DFT results

formula	symmetry	case	measured	functional	remark	result
ZnBr$_{2}$ (zinc bromide)	#166	-	-	r2SCAN+rVV10	-	net magnetic moment 0.00 μB per atom
TlPb2S2Br	C2/m	-	-	r2SCAN+rVV10	-	formation energy -0.73 eV per atom
thallium magnesium zirconium sulfide (Tl$_{2}$MgZrS$_{4}$)	#15	-	-	r2SCAN	-	volume 23.4 Å³ per atom
Zn$_{2}$(TeO$_{3}$)Cl$_{2}$	#14	-	-	r2SCAN+D4	-	static dielectric constant 7.9
intermetallic CaPdZn$_{4}$	#187	wavelength: 532, thickness: 10	-	PBEsol	-	least plasma energy over polarisations 5.51 eV; ratio of the second-greatest to the greatest of the three principal plasma energies 0.77; reflectance at 532 nm 62 %; plasmonic quality −ε1/ε2 at 532 nm 1.08; lightness L* 84; redness a* 0.00
MgSb$_{2}$O$_{6}$ (magnesium antimonate)	#162	-	MgSb2O6 (P42/mnm): band gap = 4.05 eV (powder, UV-vis diffuse reflectance)	HSE06	-	calculated band gap 4.36 eV
AcPdGe$_{2}$Si	#107	-	-	PBEsol	-	formation energy -0.75 eV per atom
Rb$_{2}$TlH$_{3}$S$_{3}$	#8	-	-	a calculation of effective masses (r2SCAN on HSE06's structure, without spin-orbit coupling)	or more	hole mass in the heaviest direction 50 mₑ